First-principles data

We ran rev-vdW-DF2 on CuNe63 in Fm-3m (remark: the magnetic order is undecided) and found that its largest local moment is 0.57 μB and its magnetization is 0.01 T.

We ran r2SCAN+rVV10 on ordered Cs0.75Na0.25O2 in I-42m and found that its largest local moment is 0.33 μB, its magnetization is 0.00 T and its E(lowest non-FM order) − E(FM) is -2 meV per magnetic atom.

When CoGa15O48Si16 in P31m is calculated with PBE0 (remark: the magnetic order is undecided), the largest local moment is 2.35 μB and the magnetization is 0.03 T.

When Al15O48TiW8 in P312 is calculated with DFT-HSE06 (remark: the magnetic order is undecided), the largest local moment is 0.60 μB and the magnetization is 0.02 T.

When Mn2NbP12 in C2/c is calculated with r2SCAN+rVV10, the largest local moment is 0.46 μB, the magnetization is 0.00 T and the E(lowest non-FM order) − E(FM) is -30 meV per magnetic atom.

When thiospinel CoRh2S4 in Fd-3m is calculated with r2SCANh, the largest local moment is 2.39 μB, the magnetization is 0.00 T and the E(lowest non-FM order) − E(FM) is -47 meV per magnetic atom.

When Hf5O36Sr24W in P-3 is calculated with r2SCAN0 (remark: the magnetic order is undecided), the largest local moment is 0.87 μB and the magnetization is 0.02 T.

When alpha-cobalt metavanadate is calculated with r2SCAN+U (remark: the magnetic order is undecided), the largest local moment is 2.57 μB, the magnetization is 0.00 T and the E(lowest non-FM order) − E(FM) is 0.0 meV per magnetic atom. In the lab, it shows an ordered moment of 4.77 μB (for Co, 4 K, neutron powder diffraction) and a saturation moment per atom of 0.5 μB (powder, in a saturating field, 2 K, SQUID-VSM).

We ran DFT-HSE06 on rhombohedral BiFeO3 in R3c and found that its largest local moment is 3.93 μB, its magnetization is 0.00 T and its E(lowest non-FM order) − E(FM) is -188 meV per magnetic atom. When it is measured, the ordered moment is 3.75 μB (R3c, for Fe). When BiFeO3 (R3c) is measured, the saturation magnetisation is 0.03213 T (298 K, weak ferromagnetism of thin film, fields up to 10 kOe, VSM).

When VAs in P63/mmc is calculated with r2SCAN+rVV10, the largest local moment is 1.53 μB, the magnetization is 0.00 T, the magnitude of the spin polarization at the Fermi level is 0.00 % and the E(lowest non-FM order) − E(FM) is -94.4 meV per magnetic atom.

When Cu4F12Sr in C2/m is calculated with r2SCAN+U, the largest local moment is 1.15 μB, the magnetization is 0.00 T and the E(lowest non-FM order) − E(FM) is -92 meV per magnetic atom.

When Pt8Ru in I4/mmm is calculated with DFT-r2SCAN, the largest local moment is 2.15 μB, the magnetization is 0.47 T, the magnitude of the spin polarization at the Fermi level is 1 % and the E(lowest non-FM order) − E(FM) is 70 meV per magnetic atom.

We ran r2SCAN0 on TcSi7O16 in P1 (remark: the magnetic order is undecided) and found that its largest local moment is 1.53 μB, its magnetization is 0.09 T and its E(lowest non-FM order) − E(FM) is 0.0 meV per magnetic atom.

We ran DFT-r2SCAN on antiperovskite Fe3NRh in Pm-3m and found that its largest local moment is 2.74 μB, its magnetization is 1.98 T, its magnitude of the spin polarization at the Fermi level is 78 % and its E(lowest non-FM order) − E(FM) is 116 meV per magnetic atom. In the lab, Fe3NRh (Pm-3m) shows a net moment of 1.66 μB/atom (from the saturation magnetisation).

We ran DFT-r2SCAN on Co4Al3Ge in Pmmm and found that its largest local moment is 0.78 μB, its magnetization is 0.00 T, its magnitude of the spin polarization at the Fermi level is 0.00 % and its E(lowest non-FM order) − E(FM) is -13 meV per magnetic atom.

We ran DFT-r2SCAN on Ca3Ir2Mn2O12 in P1 and found that its largest local moment is 2.59 μB, its magnetization is 0.11 T, its magnitude of the spin polarization at the Fermi level is 100 % and its E(lowest non-FM order) − E(FM) is -34 meV per magnetic atom.

We ran r2SCAN+U on V25O32 in P1 and found that its largest local moment is 2.12 μB, its magnetization is 0.00 T and its E(lowest non-FM order) − E(FM) is -125 meV per magnetic atom.

We ran rev-vdW-DF2 on Ne63Li in Fm-3m (remark: the magnetic order is undecided) and found that its largest local moment is 0.38 μB and its magnetization is 0.01 T.

We ran DFT-r2SCAN on B2 ZrCo in Pm-3m and found that its largest local moment is 1.50 μB, its magnetization is 0.35 T, its magnitude of the spin polarization at the Fermi level is 56 % and its E(lowest non-FM order) − E(FM) is 16.9 meV per magnetic atom.

We ran r2SCAN+rVV10 on AgF6U in P42/mcm (remark: the magnetic order is undecided) and found that its largest local moment is 0.89 μB, its magnetization is 0.00 T and its E(lowest non-FM order) − E(FM) is 0.0 meV per magnetic atom.

We ran DFT-r2SCAN on Y8Ni8RuBi7 in F-43m and found that its largest local moment is 0.92 μB, its magnetization is 0.00 T and its E(lowest non-FM order) − E(FM) is -6 meV per magnetic atom.

When Cu8Ga7O16Ru in P1 is calculated with DFT-r2SCAN, the largest local moment is 1.38 μB and the magnetization is 0.09 T.

We ran DFT-r2SCAN on quadruple perovskite Cu3Mn4O12Th and found that its largest local moment is 2.95 μB, its magnetization is 0.65 T, its magnitude of the spin polarization at the Fermi level is 100 % and its E(lowest non-FM order) − E(FM) is -88 meV per magnetic atom. Experiment gives Cu3Mn4O12Th (Im-3) a saturation moment per atom of 0.45 μB.

When MgO5V2 in Cmcm is calculated with r2SCAN+U, the largest local moment is 0.70 μB, the magnetization is 0.00 T and the E(lowest non-FM order) − E(FM) is -3.2 meV per magnetic atom.